r2SCAN gives ZnNi₄O₅ (space group I4/m) a density of 6.89 g/cm³, an energy above competing phases of 25 meV/atom and a cohesive energy of 4.66 eV/atom. r²SCAN+D4 gives VO(OH)₂ (space group Ima2) a volume of 8 Å³ per atom. r2SCAN gives WO₃ (space group Ima2) a formation energy of -2.3 eV per atom. In the lab, WO3 (P21/c) shows a formation enthalpy of -842.9 kJ/mol, or -2.184 eV/atom. r²SCAN+rVV10 gives antifluorite Na₂S a net magnetic moment of 0.0 μB per atom. HSE06 predicts that Sr₂CoH₆I (space group R3̄m) has a computed least direct gap of 4.57 eV. HSE06 gives Tl₂ZrF₆ (space group P3̄m1) a computed least direct gap of 6.24 eV. r²SCAN+rVV10 gives TlAcTe₂ (space group I4₁/amd) a density of 7.35 g/cm³, an energy above competing phases of 40 meV/atom and a cohesive energy of 4.11 eV/atom. HSE06+D3 predicts that ZrSe2 (space group R-3m) has a net magnetic moment of 0.0 μB per atom. r²SCAN+rVV10 predicts that TaO2(ClO2) (space group C2) has a net magnetic moment of 0.0 μB per atom. HSE06 predicts that AsO₂ (space group Pnma) has a computed least direct gap of 5.88 eV, a density of 4.04 g/cm³ and an energy above competing phases of 1 meV/atom. r²SCAN+rVV10 gives KSi₄(SeH)₃Se₇ (space group P1̄) a volume of 25 Å³ per atom. r2SCAN predicts that LuRh₂Sn (space group Fm3̄m) has a net magnetic moment of 0.2 μB per atom. r2SCAN predicts that LiMn₂P₂ (space group P4̄m2) has a density of 3.31 g/cm³, a cohesive energy of 3.44 eV/atom and a states at Fermi level of 0.213 per eV per atom. DD-RSH-CAM with spin-orbit coupling gives KNbN₂ (space group I4̄2d) a computed excess of the least direct gap over the band gap by DD-RSH-CAM of 0.09 eV. r2SCAN predicts that Ba₅TlGe₂ (space group I4/mcm) has a formation energy of -0.6 eV per atom. r2SCAN gives Li₂MgGa₃ (space group R3̄m) a volume of 17 Å³ per atom. r2SCAN predicts that NaSn2As2 (space group R-3m) has a density of 5.23 g/cm³, an energy above competing phases of -12 meV/atom and a states at Fermi level of 0.30 per eV per atom. r2SCAN predicts that Hf2Ta5Ag (space group P4/mmm) has a density of 15.04 g/cm³, a cohesive energy of 6.92 eV/atom and a states at Fermi level of 1.102 per eV per atom. r2SCAN gives LiBiOF₂ (space group P4/nmm) a highest vibration at Γ, without the longitudinal shift of 591 cm⁻¹, a strongest Raman line between 120 and 400 cm⁻¹ of 167 cm⁻¹, a scattering efficiency of the strongest Raman line between 120 and 400 cm⁻¹ of 231.8 10⁻⁹ per cm and steradian, a scattering efficiency of all the Raman lines between 120 and 400 cm⁻¹, longitudinal ones aside of 242.7 10⁻⁹ per cm and steradian and a share of the strongest Raman line between 120 and 400 cm⁻¹ in the spectrum's area of 87 %. r2SCAN gives BaMo₂N₄ (space group I4̄) (element: Ba) a mean binding energy of Ba in the voids of 1.27 eV per atom, a swelling on filling with Ba of 0.4 %, a Ba atoms taken up per formula unit of 1 and an energy above rivals once filled with Ba of 193 meV per atom. r2SCAN gives BaMnS3 (space group P63/mmc) a depth of absorption at 30.4 nm by TDDFT of 83.3 nm, a depth of absorption at 58.4 nm by TDDFT of 6.7 nm, a reflectance at 30.4 nm by TDDFT of 0.46 %, a reflectance at 58.4 nm by TDDFT of 22.4 % and a depth of absorption at 30.4 nm over that at 58.4 nm of 12.5. r²SCAN's bands fitted to HSE06's (with spin-orbit coupling) gives LiRhSeS (space group P3̄m1) (temperature: 300, bands: hse06, carriers: holes, doping: 19) a band gap of the bands used, in HSE06 with spin-orbit coupling of 1.56 eV. r2SCAN gives RbCu₂VS₄ (space group Ama2) a highest vibration at Γ, without the longitudinal shift of 484 cm⁻¹, a frequency of the strongest Raman line of 401 cm⁻¹, a scattering efficiency of the strongest Raman line above 50 cm⁻¹ of 1769.0 10⁻⁹ per cm and steradian, a scattering efficiency of all the Raman lines above 50 cm⁻¹, longitudinal ones aside of 5053.0 10⁻⁹ per cm and steradian and a share of the strongest Raman line in the area of all above 50 cm⁻¹, longitudinal ones aside of 35 %. r2SCAN gives YAgS₂ (space group R3̄m) an electronic permittivity by r2SCAN of 6.78. HSE06 gives Ba₂IrTaO₆ (space group Fm3̄m) a computed band gap of 3.3 eV. r²SCAN, of the electrons alone, at long wavelengths gives KAg₂P (space group Fddd) a birefringence of 0.517 and a refractive index of 2.921. optB86b-vdW predicts that Hg₃(BF₄)F (space group C2) has a computed band gap of 0.3 eV. r2SCAN predicts that Ag28O9 (space group P-42m) (wavelength: 555, thickness: 200) has a least plasma energy over polarisations of 0.21 eV, a ratio of the second-greatest to the greatest of the three principal plasma energies of 1, a reflectance at 555 nm of 25 %, a plasmonic quality −ε1/ε2 at 555 nm of 0.00, a lightness L* of 57 and a redness a* of 12. r²SCAN+rVV10 gives Lu₂GeTe (space group R3̄m) a net magnetic moment of 0.0 μB per atom. r2SCAN gives SrCu₂Si (space group R3̄m) a net magnetic moment of 0.0 μB per atom. r²SCAN+rVV10 gives NaCaTa₂N₄ (space group R3̄m) a volume of 12 Å³ per atom. DD-r²SCANH with spin-orbit coupling predicts that Bi₂WO₆ (space group Aea2) has a computed band gap of 3.7 eV.